We ran a thermal average over PBEsol's bands (fitted to HSE06's, with spin-orbit coupling) on MgBe3Te4 (I-42m, #121) (carriers: holes) and found that its hole conductivity effective mass (HSE06 bands) is 0.545 mₑ.
We ran r²SCAN+U on NiO2 (Pnma, #62) and found that its bulk modulus K is 168 GPa.
We ran r2SCAN on CmMnCo2Sn2 (P-3m1, #164) and found that its volume per atom is 18.9 Å3/atom.
We ran an index that was given by hand on TaVN2 (P-6m2, #187) (gap: HSE06, wavelength: 365, period: 100, width: 30, height: 150) (remark: with an index that was given by hand) and found that its wire-grid extinction ratio (ER) at λ = 365 nm is 38.3 dB, its wire-grid polarizer transmittance at 365 nm is 63 %, its film n at 365 nm is 3.27 and its imaginary refractive index k of the film at 365 nm is 2.52.
When GdLuO3 (R3c) is calculated with r2SCAN, the net magnetic moment μ is 0.00 μB per atom.
When RhIr2 (Pnma, #62) is calculated with time-dependent r²SCAN, the main EELS peak energy (TDDFT) is 34.1 eV.
Measurements on FeGa3 (P42/mnm) find a thermal conductivity of 3.2 W/(m K) (300 K, less the electrons' part, lattice part). When FeGa3 (P4_2/mnm, #136) (temperature: 300) is calculated with r2SCAN, the c-axis phonon thermal conductivity κ_ph at room temperature (Boltzmann transport equation, r²SCAN meta-GGA) is 5.87 W/m-K.
When CaCu3Co4O12 (Im-3, #204) (double counting: following, bands: r2scan, kelvin: 600) is calculated with r²SCAN+DMFT at 600 K, paramagnetic, with an assumed rate for phonons (remark: with mostly assumed scattering), the S (DMFT, 600 K) is 155 μV K⁻¹.
When VIrSi (F-43m) is calculated with HSE06, the theoretical E_gap is 1.15 eV.
We ran r2SCAN on Re3CoOs (Pmma, #51) (remark: with spin-orbit coupling) and found that its E_hull (compound itself excluded from the hull) is 57 meV atom⁻¹.
We ran AMSET (on r²SCAN's bands) on Ca2CdO2Cl2 (C2/m, #12) and found that its μ_e in the photodiode is 20.5 cm² V⁻¹ s⁻¹ and its μ_p in the photodiode is 1.4 cm² V⁻¹ s⁻¹.
When the (11-1) face of Y4ZrRu2N (C2/c, #15) is calculated with r2SCAN, the surface energy is 1.43 J m-2.